Computed values

Ga<sub>2</sub>AlAsSb<sub>2</sub> (P3m1, no. 156), [0001] axis strained uniaxially by +2.25% by LAK => density of states N(E) averaged over approximately E<sub>F</sub> ± 0.2 eV 0.020 states/eV per atom
wurtzite CdS (P63mc) by PBEsol => mean atomic volume 24.8 A^3/atom [experimental value: volume 25.12 Å³/atom (diffraction)]
BaCoIrAs<sub>2</sub> (barium cobalt iridium arsenide) (F222, no. 22) by HSE06 => computed E<sub>gap</sub> 0.00 eV
V-Ru-Ni compound VRuNi (P-6m2, no. 187) by RPA@r²SCAN => formation enthalpy -0.05 eV atom⁻¹
Sr-Mg-Ag-In compound SrMgAg<sub>2</sub>In<sub>2</sub> (P-3m1, no. 164) by PET-MAD-S 1.6 (machine-learned potential) => formation enthalpy -0.33 eV atom⁻¹
Yb-Hg-Sn compound YbHgSn (P6<sub>3</sub>mc, no. 186), (0001) biaxial strain, ε = -1% by PBEsol => lowest optical-branch frequency at the BZ center (negative for an imaginary mode) 56.16 cm⁻¹
Ti<sub>2</sub>Pt<sub>2</sub>GeSi (R3m, no. 160), uniaxial ε_[0001] = -2.25%, ε<sub>⊥</sub> = 0 by r2SCAN => strain energy per atom 8.692 meV atom⁻¹, applied uniaxial stress (σ > 0 for tension) -7.168 GPa
Zr-Al compound Zr<sub>4</sub>Al (I4/m, no. 87) by EAM (force field) (remark: without LO-TO splitting) => highest phonon wavenumber at q = 0 (without LO–TO splitting) 201 cm⁻¹